First-principles data

Crystal & Symmetry & Case & Method & Computed direct gap Eg,dir [eV] & experiment \\
\hline
SnO (stannous oxide) & - & 2D slab & PBEsol+SOC & 3.031 & - \\
SbNbO₄ & Cmmm & - & PBEsol & 0.464 & SbNbO4 (Pna21): band gap 3.1 eV (powder) \\
trigonal selenium & - & uniaxial strain ε = -1% along [112̄0] & GLLB-SC & 1.642 & unstrained Se (P3221): smallest direct gap 1.95 eV (at an unstated temperature) \\
B1 silver(I) bromide & - & - & RPBE & 2.645 & AgBr (phase not stated): smallest direct gap 4.44 eV (4.2 K, exciton peak plus binding energy, optical absorption) \\
La₂SSe₂ & P6̄m2 & - & HSE06@PBE & 2.424 & - \\
C54 Al₂Ru & - & uniaxial strain ε = -1% along [100] & r2SCAN0 & 2.568 & - \\
Ge₂Si & P3̄m1 & - & r2SCAN & 1.042 & - \\
WMoO6 & P21/m & - & rev-vdW-DF2 & 1.972 & - \\